First-principles data

At the DFT-PBE level, Ni3Ti-type ZrPd3 shows a formation energy of -0.83 eV per atom. Experiment gives it a formation enthalpy of -338 kJ/mol, or -0.875 eV per atom. According to OFR2, β-strontium cyanamide has a formation energy of -0.87 eV per atom. In experiments on SrCN2 (phase not stated), the formation enthalpy is -72.5 kcal/mol (298 K). At the rev-vdW-DF2 level, γ-silicon nitride (space group Fd-3m) shows a formation energy of -1.09 eV per atom. Experimentally, it has a formation enthalpy of -1.149 eV/atom (powder, oxide melt drop solution calorimetry). At the DFT (LDA) level, MgZn2-type HfMn2 shows a formation energy of -0.24 eV per atom. Experiment gives HfMn2 (P63/mmc) a formation enthalpy of -60.9 kJ/mol, or -0.2104 eV/atom (powder, high-temperature direct synthesis calorimetry). According to HSE06+D3, cervantite (diantimony tetroxide) has a formation energy of -1.41 eV per atom. Measurements on it find a formation enthalpy of -907.5 kJ/mol for Sb2O4 (cervantite, 298.15 K). At the DFT-HSE06 level, osmium diantimonide (space group Pnnm) shows a formation energy of -0.16 eV per atom. Measurements on it find a formation enthalpy of -22.2 kJ/mol (powder, high-temperature direct synthesis calorimetry). At the DFT-PBEsol level, beta-sodium ferrite shows a formation energy of -1.51 eV per atom. Experiment gives NaFeO2 (Pna21) a formation enthalpy of -698.3 kJ/mol (orthorhombic, 298 K). According to DFT-PBE, α-tin monoselenide has a formation energy of -0.44 eV per atom. In the lab, SnSe (Pnma) shows a formation enthalpy of -83.27 kJ/mol (298 K, Knudsen effusion mass spectrometry). At the vdW-DF-cx level, Ag5IO6 (space group R-3c) shows a formation energy of -0.21 eV per atom. At the rev-vdW-DF2 level, rock-salt yttrium antimonide shows a formation energy of -1.22 eV per atom. Experiment gives it a formation enthalpy of -1.15 eV/atom (NaCl type). At the r²SCAN+rVV10 level, orthorhombic lead hafnate (space group Pbam) shows a formation energy of -2.82 eV per atom. According to r²SCAN+rVV10, corrected for spin-orbit coupling, stolzite (PWO) has a formation energy of -2.04 eV per atom. In experiments on it, the formation enthalpy is -1121 kJ/mol, or -1.937 eV/atom (298 K, Kubaschewski's thermochemical tables). At the revPBE+D3 level, HoAu3 (space group Pmmn) shows a formation energy of -0.72 eV per atom. According to RPBE, zincochromite (zinc chromite) has a formation energy of -1.75 eV per atom. Measurements on ZnCr2O4 (Fd-3m) find a formation enthalpy of -1548.1 kJ/mol, or -2.2921 eV/atom (298 K). At the PBE0 level, magnesite (magnesium carbonate) shows a formation energy of -2.12 eV per atom. As measured, it has a formation enthalpy of -1095.8 kJ/mol (298 K). According to revPBE+D3, cubic calcium zirconium oxide (space group Pm-3m) has a formation energy of -3.12 eV per atom. As measured, CaZrO3 (Pnma) has a formation enthalpy of -1767 kJ/mol, or -3.662 eV/atom (298 K, Kubaschewski's thermochemical tables).